Simulation summary

Formula  Symmetry  measured  Theory  Result
C10H22Cl2N2O4  No. 2  volume = 9.33 Å³/atom (120 K, diffraction)  r2SCAN+rVV10  volume 9 Å³ per atom
MnSb2F12  No. 2  -  r2SCAN+U+rVV10  Curie Weiss temperature -5.5 K
Ca3CuGa3Ge2  P-62m  -  r²SCAN  wavelength (dip in reflectance) 700 nm; reflectance (dip in reflectance) 51 %
Ni3Cu intermetallic  No. 59  -  r²SCAN  shear modulus 80.7 GPa; Young's modulus 214 GPa; Poisson ratio 0.33; density 9.27 g/cm³; hydrostatic bulk modulus 205 GPa; universal anisotropy index 0.43
Ca2Ni2Au  Immm  -  r²SCAN  elastic constant (C11) 145 GPa; elastic constant (C12) 88.2 GPa; elastic constant (C13) 36.8 GPa; elastic constant (C22) 124 GPa; elastic constant (C23) 49.7 GPa; elastic constant (C33) 103 GPa
BaAgNiF6  C2  -  r2SCAN+U  bulk over shear modulus 4.96; longitudinal sound speed 4.00 km/s; transverse sound speed 1.59 km/s; mean sound speed 1.80 km/s; Debye temperature 210 K; minimum lattice thermal conductivity 0.61 W/(m K)
scandium molybdenum indium carbide (Sc2MoInC)  No. 123  -  r²SCAN  width of hyperbolic range 0.00 eV; mean interband ε2 from 800 to 2500 nm 25
BaAg2Al6 intermetallic  No. 123  -  r²SCAN  volume 20 Å³ per atom